Q: What does MACE-MPA-0 (machine-learned potential) give for YPdNiIn in F-43m?
A: The atomic volume is 18.7 A^3/atom.

Task: estimate the GGA-PBEsol result for Ca<sub>5</sub>Ag in P4/mmm.
Answer: atomic volume 34.7 A^3/atom

Q: What does GGA-PBEsol give for HfPtSi in P2<sub>1</sub>/m?
A: The atomic volume is 15.8 A^3/atom.
Experiment gives HfPtSi (Pnma) a volume of 15.91 Å³/atom (diffraction).

Q: What does r2SCAN meta-GGA give for Co2NiIr2Al5 in Cm?
A: The atomic volume is 12.5 A^3/atom.

Q: What does HSE06 hybrid DFT give for Ba4Pd4LiAg3Zn4 in R3m?
A: The atomic volume is 25.4 A^3/atom.

Task: estimate the GGA-PBEsol result for Cu2Rh2Al7 in C2/m.
Answer: atomic volume 14.1 A^3/atom

Task: estimate the PET-OMAD-S (machine-learned potential) result for InGaN2 in Pmc21.
Answer: atomic volume 13.3 A^3/atom

Q: What does GGA-PBEsol give for monoclinic AlNbO4 in C2/m?
A: The atomic volume is 11.7 A^3/atom.

Task: estimate the r2SCAN meta-GGA result for BaScAuSe3 in P21/m.
Answer: atomic volume 25.9 A^3/atom

Q: What does MACE-MPA-0 (machine-learned potential) give for CoRhAs<sub>2</sub>P<sub>2</sub> in Pc?
A: The atomic volume is 15.5 A^3/atom.

Task: estimate the r2SCAN+D3(BJ)-ATM result for Sc<sub>2</sub>MoO<sub>6</sub> in P4<sub>2</sub>/mnm.
Answer: atomic volume 11.6 A^3/atom

Task: estimate the rigid-ion Morse (force field) result for BaMgO<sub>2</sub> in Pnma.
Answer: atomic volume 15.8 A^3/atom